formula & space group & theory & result & experiment \\
\hline
MgAl$_{2}$O$_{4}$ & R3m, rhombohedral & DFT (r2SCAN) & m$_{e}$* in the ab plane 0.42 m_e; electron effective mass m$_{e}$* along the c direction 0.81 m_e & - \\
Ca2Si & Fm-3m & r²SCAN shifted to the HSE06 gap & RI (long-wavelength limit) 3.15; electronic contribution to the dielectric constant 9.92; real part of the complex refractive index at 589 nm 2.95; E$_{onset}$ (direct absorption, α = 1/μm) 1.06 eV; theoretical excess of the optical onset over the energy gap 0.04 eV; E$_{onset}$ (direct absorption, α = 10/μm) 1.37 eV & Ca2Si (Pnma): refractive index = 3.53 (film, transmission and reflection spectra) \\